Within r²SCAN, Ni₂CuAl₃ [Cmmm] (P = 5 GPa) is found to have an a-axis length of 4.032 Å, a lattice parameter b of 12.11 Å, a c lattice constant of 2.886 Å, a volumetric mass density of 6.175 g/cc, an average nearest-neighbor distance ⟨d_NN⟩ of 2.458 Å and a shortest Al nearest-neighbour distance of 2.450 Å. NiAs-type nickel(II) telluride was studied in r²SCAN, where its a-axis length equals 3.992 Å, its c lattice constant equals 5.289 Å, its volumetric mass density equals 8.475 g/cc, its average nearest-neighbor distance ⟨d_NN⟩ equals 2.651 Å and its average distance from Ni to its 8 nearest neighbors equals 2.654 Å. Experiment gives NiTe (P63/mmc) a = 3.96, c = 5.37 Å (NiAs type (B8)) and a density of 8.47 g/cm³ (imgreite, calculated from X-ray cell). MgMoSe₄ [C2/c] (-3% (010) biaxial strain) was studied in r2SCAN+rVV10, where its a-axis length equals 7.200 Å, its lattice parameter b equals 16.08 Å, its c lattice constant equals 6.041 Å, its volumetric mass density equals 5.047 g/cc, its average nearest-neighbor distance ⟨d_NN⟩ equals 2.424 Å and its shortest Mo nearest-neighbour distance equals 2.305 Å. NbMoCr₂C₂ [P4mm] was studied in r²SCAN, where its a-axis length equals 3.080 Å, its c lattice constant equals 7.097 Å, its volumetric mass density equals 7.815 g/cc and its average nearest-neighbor distance ⟨d_NN⟩ equals 2.014 Å. Within HSE06, KBaAs [P6₃/mmc] is found to have an a-axis length of 5.704 Å, a c lattice constant of 7.133 Å, a volumetric mass density of 4.153 g/cc and an average nearest-neighbor distance ⟨d_NN⟩ of 3.384 Å. ScTe [P63/mmc] was studied in r²SCAN, where its a-axis length equals 4.131 Å, its c lattice constant equals 13.75 Å, its volumetric mass density equals 5.640 g/cc, its average nearest-neighbor distance ⟨d_NN⟩ equals 2.919 Å, its shortest Te nearest-neighbour distance equals 2.898 Å and its longest Te–neighbour distance in the first coordination sphere equals 2.983 Å. Experimentally, it has a = 4.097, c = 13.602 Å (293 K, diffraction). Experimentally, ScTe (hexagonal, P63/mmc) has a density of 5.65 g/cm³ (298 K). Ba2Zn2O2SeTe [P3m1] was studied in r²SCAN, where its a-axis length equals 4.249 Å, its c lattice constant equals 12.51 Å, its volumetric mass density equals 5.466 g/cc and its average nearest-neighbor distance ⟨d_NN⟩ equals 2.243 Å. TiNb [Pm3̄m] was studied in r²SCAN, where its a-axis length equals 3.261 Å, its volumetric mass density equals 6.743 g/cc and its average nearest-neighbor distance ⟨d_NN⟩ equals 2.824 Å. Cu₄Al [C2/m] was studied in r²SCAN, where its a-axis length equals 8.125 Å, its lattice parameter b equals 3.604 Å, its c lattice constant equals 5.739 Å, its volumetric mass density equals 7.823 g/cc, its average nearest-neighbor distance ⟨d_NN⟩ equals 2.552 Å and its β (conventional cell) equals 134.7 deg. ReAlSi [I4mm] was studied in r²SCAN, where its a-axis length equals 3.175 Å, its c lattice constant equals 8.017 Å, its volumetric mass density equals 9.914 g/cc and its average nearest-neighbor distance ⟨d_NN⟩ equals 2.575 Å. Within r²SCAN, ordered Ta₀.₅Nb₀.₅ [P2₁/m] is found to have an a-axis length of 2.866 Å, a lattice parameter b of 4.657 Å, a c lattice constant of 5.492 Å, a volumetric mass density of 12.61 g/cc, an average nearest-neighbor distance ⟨d_NN⟩ of 2.832 Å and a β (conventional cell) of 100.3 deg. Within r²SCAN, KAlSiO₄ [I4̄] is found to have an a-axis length of 5.326 Å, a c lattice constant of 7.598 Å, a volumetric mass density of 2.437 g/cc and an average nearest-neighbor distance ⟨d_NN⟩ of 1.804 Å. Experiment gives KAlSiO4 (kaliophilite) a density of 2.61 g/cm³ (printed as specific gravity). Within PBEsol, InAsS [P2₁/m] is found to have an a-axis length of 3.957 Å, a lattice parameter b of 3.845 Å, a c lattice constant of 8.420 Å, a volumetric mass density of 5.759 g/cc, an average nearest-neighbor distance ⟨d_NN⟩ of 2.546 Å and a β (conventional cell) of 93.24 deg. Within r²SCAN, Lu₂AsBi [R3̄m] (+2.4% (0001) biaxial strain) is found to have an a-axis length of 4.269 Å, a c lattice constant of 20.41 Å, a volumetric mass density of 9.800 g/cc, an average nearest-neighbor distance ⟨d_NN⟩ of 2.954 Å, a shortest As nearest-neighbour distance of 2.910 Å and a longest As–neighbour distance in the first coordination sphere of 2.910 Å. GeSi₂ [I4₁/amd] was studied in r²SCAN, where its a-axis length equals 3.898 Å, its c lattice constant equals 16.49 Å, its volumetric mass density equals 3.416 g/cc, its average nearest-neighbor distance ⟨d_NN⟩ equals 2.372 Å, its shortest Si nearest-neighbour distance equals 2.360 Å and its longest Si–neighbour distance in the first coordination sphere equals 2.397 Å. ordered Sn₀.₁₂₅Ge₀.₇₅Si₀.₁₂₅ [P3m1] was studied in r²SCAN, where its a-axis length equals 4.065 Å, its c lattice constant equals 13.35 Å, its volumetric mass density equals 5.063 g/cc, its average nearest-neighbor distance ⟨d_NN⟩ equals 2.472 Å, its shortest Sn nearest-neighbour distance equals 2.562 Å and its longest Sn–neighbour distance in the first coordination sphere equals 2.611 Å. ordered Sn₀.₅Si₀.₅ [Cm] was studied in r²SCAN, where its a-axis length equals 7.376 Å, its lattice parameter b equals 12.63 Å, its c lattice constant equals 4.253 Å, its volumetric mass density equals 4.516 g/cc, its average nearest-neighbor distance ⟨d_NN⟩ equals 2.480 Å and its average distance from Si to its 4 nearest neighbors equals 2.523 Å. Within r2SCAN+D3(BJ), Sr₂H₄SeS₃ [Cm] (-1% [001] uniaxial strain) is found to have an a-axis length of 14.32 Å, a lattice parameter b of 4.699 Å, a c lattice constant of 8.009 Å, a volumetric mass density of 2.643 g/cc, an average nearest-neighbor distance ⟨d_NN⟩ of 1.695 Å and a shortest S nearest-neighbour distance of 1.341 Å. Within PBEsol, Cd2HgZnTe4 [P-4m2] is found to have an a-axis length of 4.519 Å, a c lattice constant of 12.80 Å, a volumetric mass density of 6.360 g/cc and an average nearest-neighbor distance ⟨d_NN⟩ of 2.750 Å. beta-NaFeO2-type zinc germanium nitride (-2% [100] uniaxial strain) was studied in r²SCAN, where its a-axis length equals 5.338 Å, its lattice parameter b equals 6.473 Å, its c lattice constant equals 5.202 Å, its volumetric mass density equals 6.135 g/cc, its average nearest-neighbor distance ⟨d_NN⟩ equals 1.893 Å and its shortest Zn nearest-neighbour distance equals 2.024 Å. As measured, ZnGeN2 (Pna21) has a = 5.467, b = 6.446, c = 5.191 Å (powder XRD, on the paper's own axes). Within r²SCAN, Ba2Ag5LaSe5S [Cm] (-0.5% biaxial strain in the (010) plane) is found to have an a-axis length of 14.34 Å, a lattice parameter b of 4.415 Å, a c lattice constant of 11.53 Å, a volumetric mass density of 6.292 g/cc, an average nearest-neighbor distance ⟨d_NN⟩ of 2.733 Å and a shortest Ba nearest-neighbour distance of 3.294 Å. Within r²SCAN, LaOsSi3 [I4mm] (-1% biaxial strain in the (001) plane) is found to have an a-axis length of 4.240 Å, a c lattice constant of 10.08 Å, a volumetric mass density of 7.575 g/cc, an average nearest-neighbor distance ⟨d_NN⟩ of 2.516 Å, a shortest Os nearest-neighbour distance of 2.365 Å and a longest Os–neighbour distance in the first coordination sphere of 2.375 Å. Within r²SCAN, scheelite-type strontium molybdate is found to have an a-axis length of 5.411 Å, a c lattice constant of 11.98 Å, a volumetric mass density of 4.686 g/cc, an average nearest-neighbor distance ⟨d_NN⟩ of 1.909 Å and an average distance from Sr to its 8 nearest neighbors of 2.598 Å. As measured, SrMoO4 (I41/a) has a = 5.36, c = 11.94 Å (scheelite) and a density of 4.662 g/cm³ (scheelite). ScZrSi₂As₂ [P4mm] was studied in r²SCAN, where its a-axis length equals 3.610 Å, its c lattice constant equals 8.410 Å, its volumetric mass density equals 5.186 g/cc and its average nearest-neighbor distance ⟨d_NN⟩ equals 2.674 Å. galena (lead(II) sulfide) [Fm3̄m] was studied in r2SCAN+rVV10, where its a-axis length equals 5.942 Å, its volumetric mass density equals 7.576 g/cc, its average nearest-neighbor distance ⟨d_NN⟩ equals 2.971 Å, its shortest Pb nearest-neighbour distance equals 2.971 Å and its longest Pb–neighbour distance in the first coordination sphere equals 2.971 Å. Measurements on it find a = 5.94 Å (300 K) and a density of 7.6 g/cm³ (rock salt, 300 K). Within r²SCAN, InAlN2 [P3m1] (+0.8% uniaxial strain along [1-100]) is found to have an a-axis length of 3.327 Å, a c lattice constant of 5.448 Å, a volumetric mass density of 5.430 g/cc, an average nearest-neighbor distance ⟨d_NN⟩ of 1.952 Å, a shortest Al nearest-neighbour distance of 1.860 Å and a longest Al–neighbour distance in the first coordination sphere of 1.997 Å. Within r²SCAN, tI16-B₂CO is found to have an a-axis length of 3.707 Å, a c lattice constant of 7.471 Å, a volumetric mass density of 3.211 g/cc, an average nearest-neighbor distance ⟨d_NN⟩ of 1.588 Å, a shortest O nearest-neighbour distance of 1.656 Å and a longest O–neighbour distance in the first coordination sphere of 1.656 Å. Within r²SCAN, NaLiCdO₂ [P3m1] is found to have an a-axis length of 3.383 Å, a c lattice constant of 6.235 Å, a volumetric mass density of 4.686 g/cc, an average nearest-neighbor distance ⟨d_NN⟩ of 2.141 Å, a shortest O nearest-neighbour distance of 1.956 Å and a longest O–neighbour distance in the first coordination sphere of 2.399 Å. Within r²SCAN, FeNi3Al4 [P4/mmm] is found to have an a-axis length of 2.863 Å, a c lattice constant of 11.38 Å, a volumetric mass density of 6.048 g/cc and an average nearest-neighbor distance ⟨d_NN⟩ of 2.463 Å. Within r²SCAN, B2NP [P3m1] (+1.5% biaxial strain in the (11-20) plane) is found to have an a-axis length of 2.919 Å, a c lattice constant of 4.930 Å, a volumetric mass density of 3.071 g/cc, an average nearest-neighbor distance ⟨d_NN⟩ of 1.706 Å, a shortest P nearest-neighbour distance of 1.852 Å and a longest P–neighbour distance in the first coordination sphere of 2.006 Å. Within r²SCAN, LuCo2Ge2 [I4/mmm] (-1.5% uniaxial strain along [001]) is found to have an a-axis length of 3.896 Å, a c lattice constant of 9.845 Å, a volumetric mass density of 9.738 g/cc, an average nearest-neighbor distance ⟨d_NN⟩ of 2.442 Å, a shortest Ge nearest-neighbour distance of 2.297 Å and a longest Ge–neighbour distance in the first coordination sphere of 2.486 Å. CaLaAl2Si2 [C2/m] was studied in r²SCAN, where its a-axis length equals 7.273 Å, its lattice parameter b equals 4.199 Å, its c lattice constant equals 8.951 Å, its volumetric mass density equals 3.513 g/cc, its average nearest-neighbor distance ⟨d_NN⟩ equals 2.704 Å and its average distance from Al to its 3 nearest neighbors equals 2.427 Å.